First-principles data

GGA-PBE predicts that Sn4SiGe5 [Imm2] (+1.5% biaxial strain in the (001) plane) has a theoretical energy band gap of 0.00 eV.
GGA-PBEsol predicts that Ge4Si [Imma] has a theoretical energy band gap of 0.24 eV. In experiments on Ge0.8Si0.2 (diamond, random alloy, Fd-3m), the band gap is 0.85 eV (300 K).
WC predicts that CaCu5-type lanthanum pentanickel (at 16 GPa) has a theoretical energy band gap of 0.00 eV. Experimentally, LaNi5 (P6/mmm) at ambient pressure has a band gap of 0 eV (a metal, no gap).
r²SCAN gives In2GaTe2S2 [Pm] (+1% uniaxial strain along [100]) a theoretical energy band gap of 0.00 eV.
revPBE predicts that NiZrO3 [R3c] has a theoretical energy band gap of 1.38 eV.
GGA-PBEsol gives alumotantite (aluminum tantalate) (-1% biaxial strain in the (010) plane) a theoretical energy band gap of 3.31 eV.
GGA-PBEsol predicts that SnGe [I-4m2] (at 4 GPa) has a theoretical energy band gap of 0.00 eV.
HSEsol gives Sr2HfSnO6 [P4/mmm] (at 12 GPa) a theoretical energy band gap of 6.31 eV.